Simulation summary

Sr2GeI2 (C2/m), temperature: 600, bands: hse06 by Boltzmann transport with scattering in proportion to the density of states (r²SCAN's bands fitted to HSE06's, with spin-orbit coupling) → thermopower of the undoped material at 600 K with DOS-proportional scattering -406 uV/K
In4Ga3N7 (P3_1), temperature: 600, bands: hse06, carriers: holes, doping: 19 by r²SCAN's bands fitted to HSE06's (with spin-orbit coupling) → E_CBM − E_VBM of the bands used (HSE06+SOC) 1.32 eV
Ta7Co8AlGe8 (F-43m) by r2SCAN → magnetization M 0.1 Bohr magnetons per atom
LuMoC2 (P63/mmc) by r2SCAN → magnetization M 0.0 Bohr magnetons per atom
HgCdSi2As4 (I-4) by HSEsol → electronic contribution to the dielectric constant 12.06, min ω_opt(Γ) 41 cm^-1, wavenumber of the highest vibrational mode at the Brillouin zone center with TO–LO splitting 413 cm^-1
Be2ScSbO6 (R-3), temperature: 300 by r2SCAN → lattice thermal conductivity along the most conductive direction at room temperature (BTE, r2SCAN) 21.85 W/(m·K), r2SCAN-BTE orientationally averaged lattice thermal conductivity at room temperature in the isotopically pure limit 20.53 W/(m·K), fractional four-phonon contribution to the inverse lifetime of heat-carrying phonons at room temperature from Boltzmann transport theory at the r2SCAN level 2.5 %, phonon MFP at 50% of cumulative κL at room temperature from the Boltzmann transport equation with r2SCAN 90.5 nm, r2SCAN phonon thermal conductivity in the a direction at room temperature from Boltzmann transport theory 21.85 W/(m·K), BTE-calculated b-direction phonon thermal conductivity κph at room temperature in r2SCAN 21.85 W/(m·K)
HfTiNb2C2N2 (P4/mmm) by PBEsol → shear modulus G 195 GPa, elastic modulus (E) 481 GPa
Ca2PbTi2Ta2O12 (P1) by r²SCAN with the gap of HSE06, with independent particles → imaginary refractive index k of the film at 365 nm 0.00, film refractive index at 365 nm 2.50
(001)-oriented Ti2MoC3 surface (Immm) by r2SCAN → γ_surf 1.6 J/m2
KInGe3Si2 (Cmc21) by r2SCAN → magnetization M 0.0 Bohr magnetons per atom
hexagonal Sb2Te (P-3m1) by r2SCAN → root mean square Fermi velocity 6.26 10⁵ m/s, plasma energy along the a direction 1.57 eV, plasma frequency ωp along b 1.57 eV, Drude plasma frequency for E ∥ c 0.89 eV
Li2S (P63/mmc) by r²SCAN+D4 → incompressibility 41 GPa; vs experimental value: Li2S (Fm-3m): bulk modulus 41 GPa
Ti2B2C (P6_3/mmc) by r2SCAN → cell volume per atom 9 Å^3/atom
Cu2PdO3 (C2/c) by r²SCAN+U → maximum magnetic moment on an individual atom 0.64 μB, spontaneous magnetization 0.00 T, E(lowest non-FM order) − E(FM) -21 meV per magnetic atom
Ag2HgCd2 (I4/mmm) by r²SCAN+rVV10, from the Fermi surface → directionally averaged Drude plasma energy 8.11 eV
Hg2GaTe3I (Pmn21), temperature: 300 by Boltzmann equation in r²SCAN+rVV10 → average lattice thermal conductivity at room temperature (r2SCAN+rVV10) 0.58 W/(m·K), lattice thermal conductivity along the least conductive direction at room temperature (BTE, r2SCAN) 0.50 W/(m·K), κL,max/κL,min at room temperature (r2SCAN, BTE) 1.27, average relative linewidth ⟨Γ/ω⟩ at room temperature from the r2SCAN phonon Boltzmann equation 3.39 %, Wigner coherence term as a fraction of the total lattice thermal conductivity at room temperature (r2SCAN, Boltzmann transport) 10.51 %
LiGe3As3 (C2/m) by r²SCAN+rVV10 → shear modulus G 20 GPa, elastic modulus (E) 48 GPa
V2CoNi4 (C2/m) by r2SCAN → formation energy from the elements -0.2 eV atom⁻¹
(100)-oriented Si16C15N surface (I-43m) by r2SCAN → γ_surf 3.2 J/m2
(01-12)-oriented CoCu surface (P-3m1) by r2SCAN → γ_surf 2.0 J/m2
Ca3Ti4N7 (C2/m) by r2SCAN → cell volume per atom 12 Å^3/atom
NaCa2Y2AsS4 (C2/m), carriers: holes by HSE06 with spin-orbit coupling where it matters, averaged at 300 K, over all directions → avg. mh* at the HSE06 level 0.45 m₀
Mn2TiO6 (P1) by r²SCAN+U → calculated Eg^dir 1.68 eV
HgCdZn (I4mm) by r²SCAN+rVV10 → degree of current spin polarization (negative when minority-spin dominated) 0.00 %, root mean square Fermi velocity 13.33 10⁵ m/s, minimum plasma frequency over all directions 7.32 eV, ρλ 11.0 10⁻¹⁶ Ω m², ρλ along the best axis 10.5 10⁻¹⁶ Ω m², worst-axis ρλ product 12.1 10⁻¹⁶ Ω m²